crystal & space group & theory & remark & result & experiment \\
\hline
NpPd3 & Pm-3m & r²SCAN & - & highest magnetic moment on any atom 3.23 Bohr magnetons; net magnetization 0.00 T; absolute value of the spin polarization at E_F 0.00 %; energy gain of the FM state over the most stable alternative spin configuration -31 meV per magnetic atom & ordered moment 2 μB (for Np, neutron diffraction) \\
TaNi3Pt4 & I4/mmm & r²SCAN & the magnetic order is undecided & highest magnetic moment on any atom 0.83 Bohr magnetons; net magnetization 0.00 T; absolute value of the spin polarization at E_F 0.00 %; energy gain of the FM state over the most stable alternative spin configuration -3 meV per magnetic atom & - \\
CuFeO3 & Pnma & r²SCAN+U & - & highest magnetic moment on any atom 3.69 Bohr magnetons; net magnetization 0.00 T; energy gain of the FM state over the most stable alternative spin configuration -118 meV per magnetic atom & - \\
FeO6PdSr2 & P21/c & r²SCAN+U & - & highest magnetic moment on any atom 3.76 Bohr magnetons; net magnetization 0.00 T; absolute value of the spin polarization at E_F 0.00 %; energy gain of the FM state over the most stable alternative spin configuration -49 meV per magnetic atom & - \\